monoclinic Ni2Fe2Co2Pd (Cm, no. 8), R3m site ordering, fraction of unlike pairs = 25% | HSE06 | computed band gap: 0.00 eV
orthorhombic VPd3 (Fmmm, no. 69), (001) in-plane biaxial strain of +2% | PBEsol | volume: 14.3 Å³ per atom [expt.: unstrained VPd3 (I4/mmm): volume = 14.34 Å³/atom (diffraction)]
C6H8Cl2N2Ni (P2/c), at 1.5 GPa | r²SCAN | computed smallest direct gap: 1.177 eV
davemaoite (CaSiO3) (Pm-3m, no. 221), under 6 GPa pressure | AM05 | mean electron mass: 0.41 electron masses
orthorhombic K2CuC2O6 (Fdd2, no. 43), under 9 GPa pressure | r²SCAN | largest spin moment on one atom: 0.665 μB
trigonal Na2BeSnP2 (P3m1, no. 156) | N12 | computed smallest direct gap: 1.500 eV
SnGeS2Se2 (Cm), +2% biaxial strain in the (100) plane, other dimensions held | r2SCAN+D3(BJ) | energy relative to the unstrained cell: 9.045 meV/atom | mean in-plane stress, positive in tension: 3.134 GPa
hexagonal Zr3O (P6322, no. 182), +3% (11-20) biaxial strain, out-of-plane dimension fixed | BEEF-vdW | density of states within about 0.2 eV of the Fermi level: 0.788 states/eV per atom | energy relative to the unstrained cell: 27.84 meV/atom | mean in-plane stress, positive in tension: 7.785 GPa
CaFeRhP2 (F222), I-4m2 order | PBEsol (remark: doubtful: it relaxed to a cell whose proportions differ from the given one's by over 8%) | density of states within about 0.4 eV of the Fermi level: 0.535 states/eV per atom
monoclinic C5H8F4N2O (C2/c, no. 15), (001) in-plane biaxial strain of +1.5% | HSE06+D3(BJ) (remark: doubtful) | mean electron mass: 2.28 electron masses
stannite-type Cu2ZnSiTe4 | HSE06 | volume: 26.8 Å³ per atom
monoclinic ordered NiGe0.4Si0.6 (P2/m, no. 10), under 4.5 GPa pressure | PBEsol | density of states within about 0.2 eV of the Fermi level: 0.412 states/eV per atom
rock-salt YTe (Fm-3m) | r2SCAN+SOC | density of states within about 0.2 eV of the Fermi level: 0.571 states/eV per atom | mean Fermi velocity: 7.953 10⁵ m/s
hexagonal Ni7AuIn4 (P-6m2, no. 187) | SCAN (remark: doubtful: the cell isn't fully relaxed) | density of states within about 0.4 eV of the Fermi level: 0.685 states/eV per atom
rhombohedral Pd3Ni3Ag2AuSn6 (R3, no. 146), (10-10) in-plane biaxial strain of -1% | PET-OMAD-S (machine-learned potential) | energy relative to the unstrained cell: 2.166 meV/atom | mean in-plane stress, positive in tension: -1.973 GPa
TlGaF6 (R-3) | PBEsol | shear modulus (Hill average): 23.70 GPa | Young's modulus (Hill average): 55.74 GPa | elastic constant C11: 52.53 GPa | elastic constant C12: -1.51 GPa | elastic constant C13: 27.37 GPa
orthorhombic In2Al3PAs4 (Imm2, no. 44) | PET-OMat-S (machine-learned potential) | lowest optical phonon at the zone centre (negative if imaginary): 49.17 cm⁻¹
orthorhombic Co3Ni3GeSi5 (Pmm2, no. 25) | PET-OMat-S (machine-learned potential) (remark: without LO-TO splitting) | top optical phonon: 412 cm⁻¹
trigonal V2Re7 (P-3m1, no. 164), -2.4% (0001) biaxial strain, out-of-plane dimension fixed | PBEsol | density of states within about 0.2 eV of the Fermi level: 0.757 states/eV per atom | energy relative to the unstrained cell: 44.17 meV/atom | mean in-plane stress, positive in tension: -22.07 GPa
orthorhombic Na3AsS4 (Pmn21, no. 31), in the unit cell of Ag3AsS4 | r²SCAN | computed band gap: 2.18 eV
rhombohedral Ta2Cr3Fe (R-3m, no. 166) | PBEsol | net moment: 0.26 μB per atom
cubic Co4CuSe8 (F-43m, no. 216), -1.2% uniaxial strain parallel to [001] | vdW-DF3-opt1 | volume: 18.0 Å³ per atom
Ti3CoPd2Ge3 (Amm2) | r²SCAN | density of states within about 0.2 eV of the Fermi level: 0.755 states/eV per atom
tetragonal TaW4Mo4 (I4/mmm, no. 139) | EAM (force field) | elastic constant C44: 127.3 GPa | Poisson's ratio (Hill average): 0.298 | longitudinal speed of sound in a polycrystal: 5.445 km/s | transverse speed of sound in a polycrystal: 2.921 km/s | elastic Debye temperature: 385.2 K